Calculated properties

Calculations on matlockite-type BaFBr (P4/nmm) with r2SCAN meta-GGA yield a theoretical VBM–CBM gap of 5.41 eV. In the lab, it shows a band gap of 8.3 eV (excitation spectrum threshold).
With RPBE, we obtain for TiZrHf₂N₄ (I-4m2, #119) a volume per atom of 11.6 Å³/atom.
Calculations on gamma-AlTi (under an applied pressure of 2 GPa) with DFT (PBEsol) (remark: without LO-TO splitting) yield a highest optical phonon frequency at Γ of 320 cm-1.
Calculations on tetragonal TiPbO₃ (P4mm, #99) with DFT (PBEsol) yield a theoretical direct band gap of 2.336 eV.